Computed values

Sn2Se3 (R-3m), on the lattice of Sn2Te3 by rVV10 (remark: doubtful) → DOS within ~0.2 eV of EF 0.259 states/eV per atom
Ce-Li-Zn compound CeLi₂Zn₃ (P6/mmm) by r²SCAN → DOS within ~0.2 eV of EF 1.848 states/eV per atom, spin polarization near the Fermi level 68.36 %, maximum spin magnetic moment on a single atom 0.793 Bohr magnetons
AlB2-type zirconium diboride, +2% uniaxial strain along [0001] by LDA → DOS within ~0.2 eV of EF 0.101 states/eV per atom, elastic strain energy 4.702 meV per atom, axial stress under uniaxial loading (tensile positive) 8.076 GPa
C₁₂H₁₂S₄ (P2₁/c), at 6 GPa by r2SCAN+D3(BJ) (remark: doubtful: two programs disagree under rVV10) → me* 4.25 m₀
chalcopyrite zinc silicon arsenide, +2.4% uniaxial strain along [001] by PBEsol (remark: doubtful) → me* 0.07 m₀
Cd₅SSeTe₃ (R3m), R3m order with 14% unlike pairs by r²SCAN → a-axis length 4.486 Å, c-axis lattice parameter 54.88 Å, density 5.499 g/cm^3, mean nearest-neighbor separation 2.707 Å
scheelite-type BaMoO4 (I41/a), +1.5% biaxial strain in the (001) plane by PBEsol → volume per atom 16.6 Å³/atom; vs expt.: unstrained BaMoO4 (I41/a): volume = 16.67 Å³/atom (298 K, diffraction)
ordered PbSe₀.₅S₀.₅ (P4/mmm) by AM05 → volume per atom 27.4 Å³/atom
Fe2PdAl2B2 (Cmmm), -1.6% biaxial strain in the (001) plane by HISS → DOS within ~0.2 eV of EF 0.151 states/eV per atom, spin polarization near the Fermi level -0.23 %, maximum spin magnetic moment on a single atom 2.107 Bohr magnetons
calcium niobium sulfide (CaNb₂S₆) (C2/m), -2% uniaxial strain along [100] by HSE06 → theoretical band-gap energy 1.69 eV
strontium osmium bismuth oxide (Sr₂OsBiO₆) (R3̄), on the lattice of Ba2OsBiO6 by r²SCAN → bulk modulus 104 GPa
CsCl-type iron monosilicide, +1.5% biaxial strain in the (111) plane by HSE06 → elastic strain energy 4.996 meV per atom, average in-plane stress (tensile positive) 5.335 GPa
Ni2Mn (P-3m1) by HISS (remark: not the ground state) → theoretical band-gap energy 0.00 eV
indium gallium aluminum arsenide (In₂Ga₃Al₃As₈) (P3m1) by r²SCAN → theoretical band-gap energy 0.74 eV
SbSe₂ (P6₃/mmc) by r2SCAN+D3(BJ) → volume per atom 25.3 Å³/atom
AuGa₂PSe₂ (I4̄m2) by HSE06 → absorption edge at α = 10 μm⁻¹ 1.854 eV, R at 589 nm 29.52 %, index of refraction n for 589 nm light 3.214, optical extinction coefficient at a wavelength of 589 nm 0.694, index of refraction n for 193 nm light 2.317, optical extinction coefficient at a wavelength of 193 nm 1.923
AsLuO₃ (R3m) by PBEsol → bulk modulus 79 GPa
CCl₂Lu₂ (R3̄m), +1% uniaxial strain along [1-100] by HSE06+D3(BJ) → theoretical band-gap energy 1.71 eV
indium gallium phosphide (In₂GaP₃) (P4̄m2) by vdW-DF3-opt2 → ΔEf -0.24 eV atom⁻¹
magnesium lanthanum cobalt oxide (MgLa₂CoO₆) (R3̄) by MS2 → net magnetization 0.10 Bohr magnetons per atom
dizirconium silicide (Zr₂Si) (P4/nmm) by HSE06 (remark: doubtful: it includes the strain energy of another functional's geometry) → ΔEf -0.73 eV atom⁻¹; vs expt.: Zr2Si (I4/mcm): formation enthalpy = -210 kJ/mol (298 K)
ReS₄Se₂Ta₂ (P3m1) by rev-vdW-DF2 → net magnetization 0.05 Bohr magnetons per atom
Ba-Mg compound BaMg₂ (C2/c) by HSE06 (remark: doubtful: it includes the strain energy of another functional's geometry) → ΔEf -0.05 eV atom⁻¹; vs expt.: BaMg2 (MgZn2 type (C14), P63/mmc): formation enthalpy = -6.4 kJ/mol (298 K)
Ta-Ru-Al compound Ta₄Ru₅Al (P4/mmm) by PET-OMat-S (machine-learned potential) (remark: without LO-TO splitting) → maximum zone-center phonon frequency (no LO-TO splitting) 346 cm^-1
molybdenum zinc carbide (Mo₂ZnC) (R3̄m) by r²SCAN → volume per atom 13.3 Å³/atom
AsAuC₂Ti₄ (P6̄m2) by r²SCAN → a-axis length 3.137 Å, c-axis lattice parameter 12.78 Å, density 7.435 g/cm^3, mean nearest-neighbor separation 2.291 Å, min. C–1NN distance 2.140 Å, distance from C to its farthest first-shell neighbor 2.151 Å
InCrFCl2 (P4/mmm), spins up-up-down by PBEsol → net magnetization 0.27 Bohr magnetons per atom
CO₈Rb₃V (Cm) by PET-MAD-S 1.6 (machine-learned potential) → volume per atom 16.6 Å³/atom
Ruddlesden-Popper barium orthostannate (I4/mmm) by SCAN (remark: doubtful) → hole eff. mass (directional harmonic avg.) 1.840 m₀
CaTiNb2O8 (I-4m2), on the lattice of CaZrNb2O8 by PBEsol → 50th-percentile optical transition energy 5.861 eV
F₂TeTh (Pmmn) by PBEsol → volume per atom 18.9 Å³/atom
Mo₃PtS₇Te (Pm) by r2SCAN+D3(BJ) → ⟨dNN⟩ (Pt site, 6-fold coordination) 2.416 Å